{"formula": "zinc-blende MgSe", "sg": "F-43m", "case": "(110) surface, 6.3 Å film", "xc": "GGA-PBEsol", "calculated band gap [eV]": 2.61, "experimental value": "bulk MgSe (zinc blende, F-43m): band gap 4.05 eV (300 K)"}
{"formula": "w-BN", "sg": "P63mc", "case": "(10-10) surface, 8.8 Å film", "xc": "GGA-PBE", "calculated band gap [eV]": 3.77, "experimental value": "bulk BN (hexagonal, P63/mmc): band gap 6.0 eV"}
{"formula": "rhombohedral InSe", "sg": "R3m", "xc": "HSE06@PBE", "calculated band gap [eV]": 0.89, "experimental value": "band gap 1.32 eV (rhombohedral, indirect)"}
{"formula": "Pt2STe", "sg": "R3m", "case": "sheet, 2 layers", "xc": "PBE+D3(BJ)", "calculated band gap [eV]": 0.00}
{"formula": "zinc-blende CdS", "xc": "GGA-PBE", "calculated band gap [eV]": 1.04, "experimental value": "band gap 2.42 eV (sphalerite, 298 K)"}
{"formula": "orthorhombic CsI₃ (001)", "sg": "Pnma", "case": "5.2 Å thin film", "xc": "HSE06@PBE", "calculated band gap [eV]": 2.99, "experimental value": "bulk CsI3 (Pnma): band gap 1.79 eV (single crystal)"}
{"formula": "rhombohedral ZnCuAsBr", "sg": "R3m", "case": "2D slab, 2-layer stack", "xc": "PBE+D3(BJ)", "calculated band gap [eV]": 0.00}
{"formula": "monoclinic CuP₂ (110)", "sg": "P2₁/c", "case": "7.1 Å thin film", "xc": "r2SCAN+D3(BJ)", "calculated band gap [eV]": 0.00, "experimental value": "bulk CuP2 (P21/c): band gap 1.55 eV (optical absorption edge at room temperature)"}
{"formula": "tetragonal AuIrMn₂", "sg": "P4/mmm", "xc": "GGA-PBE", "remark": "not the ground state", "calculated band gap [eV]": 0.00}
{"formula": "orthorhombic AlAuSe₂", "sg": "Pmn2₁", "case": "2D slab, 4-layer stack", "xc": "HSE06@PBE", "calculated band gap [eV]": 1.05}
{"formula": "rhombohedral Ga₂O₃ (112̄0)", "sg": "R3̄", "case": "5.1 Å thin film", "xc": "RPBE", "calculated band gap [eV]": 2.18, "experimental value": "bulk Ga2O3 (C2/m): band gap 4.9 eV (direct)"}
{"formula": "monoclinic ordered Ge₀.₅Sn₀.₅O₂ (001)", "sg": "P2₁/c", "case": "7.7 Å thin film", "xc": "HSE06@PBE", "calculated band gap [eV]": 2.80}
{"formula": "chalcopyrite GaLiTe₂", "xc": "GGA-PBE", "calculated band gap [eV]": 1.59, "experimental value": "band gap 2.31 eV (chalcopyrite)"}
{"formula": "BPS4", "sg": "I-4", "case": "(100) surface, 13.2 Å film", "xc": "GGA-PBEsol", "calculated band gap [eV]": 2.18, "experimental value": "bulk BPS4 (alloy, Ibam): band gap 3.3 eV (UV-vis-NIR spectroscopy)"}
{"formula": "tetragonal Ni₂SrGe₂ (101)", "sg": "I4/mmm", "case": "7.7 Å thin film", "xc": "optB88-vdW", "calculated band gap [eV]": 0.00, "experimental value": "bulk Ni2SrGe2 (ThCr2Si2 type, I4/mmm): band gap 0 eV (a metal, no gap)"}
{"formula": "orthorhombic Al₂GaP₂N (100)", "sg": "Imm2", "case": "9.0 Å thin film", "xc": "PBE0@PBE", "calculated band gap [eV]": 2.34}